Simulation summary

1. tetragonal HfRh₄In₂Si (hafnium rhodium indium silicide) [P4/mmm]: PBEsol+DMFT largest lasting moment of a d shell in the paramagnet 0.057 μB, largest instantaneous moment of a d shell 1.178 μB, mass enhancement of the quasiparticles 1.073
2. rhombohedral Ga₂B₅N₆P [R3m], +2% biaxial strain in the (0001) plane: GFN1-xTB (tight binding) theoretical band gap 0.82 eV
3. rhombohedral BaSrIrMg intermetallic [R3m], -1.2% biaxial strain in the (0001) plane: r²SCAN density of states within about 0.2 eV of the Fermi level 0.756 states/eV per atom, energy relative to the unstrained cell 2.834 meV/atom, mean in-plane stress, positive in tension -0.979 GPa
4. monoclinic CoPtNi₆Si₈ (cobalt platinum nickel silicide) [Pm], -3% biaxial strain in the (001) plane: r²SCAN density of states within about 0.4 eV of the Fermi level 0.256 states/eV per atom, mean in-plane stress, positive in tension -7.942 GPa
5. tetragonal carbon ditelluride [P4₂/mnm]: rVV10 theoretical band gap 0.43 eV
6. cubic Cr₂As (chromium arsenide) [Fm-3m]: r²SCAN (remark: not the ground state; doubtful) volume 16.8 Å³ per atom [experiment: Cr2As (P4/nmm): volume = 13.64 Å³/atom (diffraction)]
7. orthorhombic TiCo₆Pt₅ intermetallic [Cmmm]: r²SCAN (remark: doubtful) formation energy -0.24 eV per atom
8. hexagonal CsHfI₃ (cesium hafnium iodide) [P6₃/mmc]: r²SCAN lattice constant a 8.744 Å, lattice constant c 6.050 Å, density 5.737 g/cm³, mean distance to the nearest neighbour 3.160 Å
9. Na2SiSe3 [Cmc21], +1% biaxial strain in the (001) plane: HSE mean electron effective mass 0.30 electron masses
10. tetragonal In₄GaN₅ (indium gallium nitride) [I-4]: r²SCAN volume 14.7 Å³ per atom
11. Ba3Al2O6 [I4/mmm]: PBE0 theoretical band gap 3.78 eV
12. rhombohedral La₂GeCl₂ [R-3m], +2.4% biaxial strain in the (0001) plane, other dimensions held: r2SCAN+D3(BJ) mean electron effective mass 0.51 electron masses
13. rhombohedral Cr₄WC₄N [R-3m]: r²SCAN formation energy -0.06 eV per atom
14. 1T-VTe2 [P-3m1], +1% uniaxial strain along [0001]: rev-vdW-DF2 lattice constant a 3.609 Å, lattice constant c 6.616 Å, density 6.813 g/cm³, mean distance to the nearest neighbour 2.695 Å, shortest distance from Te to its first shell of neighbours 2.695 Å, longest distance from Te to its first shell of neighbours 2.695 Å [experiment: unstrained VTe2 (CdI2 type, P-3m1): a = 3.689, c = 6.405 Å]
15. ZrV2CrC4 [R3m]: GGA-PBEsol density of states within about 0.2 eV of the Fermi level 0.579 states/eV per atom, spin polarisation near the Fermi level 16.82 %, largest spin moment on one atom 1.072 μB
16. CrIr7 [Fm-3m]: GGA-PBEsol net magnetic moment 0.17 μB per atom
17. tetragonal CdZn₃Se₄ (cadmium zinc selenide) [I-42m]: MS-PBEl formation energy -0.63 eV per atom
18. triclinic C₁₄H₁₂N₂S₄ [P-1], at 2 GPa: GW (G0W0 from HSE06) theoretical band gap 2.58 eV
19. tetragonal Na₂TlPS₄ [I-42m]: HSE lattice constant a 7.054 Å, lattice constant c 8.148 Å, density 3.355 g/cm³, mean distance to the nearest neighbour 2.390 Å
20. YTaNi2Sn2 [R3m]: LAK theoretical smallest direct gap 1.028 eV
21. orthorhombic Ba₂ZnBi₂ intermetallic [Ibam], -2.4% uniaxial strain along [010]: r²SCAN energy relative to the unstrained cell 4.771 meV/atom, uniaxial stress, positive in tension -1.663 GPa
22. tetragonal Zr₂N₂O [I4/mmm], +1% biaxial strain in the (100) plane: SCAN+rVV10 theoretical smallest direct gap 2.341 eV
23. hexagonal MnFeGe, +1% uniaxial strain along [1-100]: BEEF-vdW net magnetic moment 1.51 μB per atom
24. YLu2TaO7 [Cmcm]: MACE-MPA-0 (machine-learned potential) shear modulus (Hill average) 96.44 GPa, Young's modulus (Hill average) 243.8 GPa, Poisson's ratio (Hill average) 0.264, longitudinal speed of sound in a polycrystal 5.939 km/s, transverse speed of sound in a polycrystal 3.363 km/s, elastic Debye temperature 474.1 K
25. orthorhombic HgScAu intermetallic [Cmcm]: GGA-PBEsol volume 19.2 Å³ per atom
26. Cr2B [Fddd], +3% uniaxial strain along [100]: GGA-PBEsol energy relative to the unstrained cell 12.45 meV/atom, uniaxial stress, positive in tension 14.42 GPa
27. rhombohedral Cd₄Hg₃S₆Se [R3m]: GGA-PBEsol formation energy -0.42 eV per atom
28. monoclinic Os₃Pd₄ intermetallic [C2/m], on the lattice of Fe3Pd4: PBEsol+DMFT largest lasting moment of a d shell in the paramagnet 0.033 μB, largest instantaneous moment of a d shell 0.807 μB, mass enhancement of the quasiparticles 1.029
29. ZnAl2O4 spinel [Fd-3m], -0.5% uniaxial strain along [110]: DD-r2SCANH theoretical band gap 7.52 eV
30. rhombohedral manganese hexafluorozirconate [R-3]: HSE (remark: doubtful) net magnetic moment 0.62 μB per atom
31. orthorhombic SrCaPb intermetallic [Pnma], +3.6% shear strain between [010] and [001]: GGA-PBEsol energy relative to the unstrained cell 3.296 meV/atom, shear stress 0.848 GPa
32. monoclinic Rh₂FeSe₆ (rhodium iron selenide) [C2/m]: PET-OMat-S (machine-learned potential) bulk modulus 95 GPa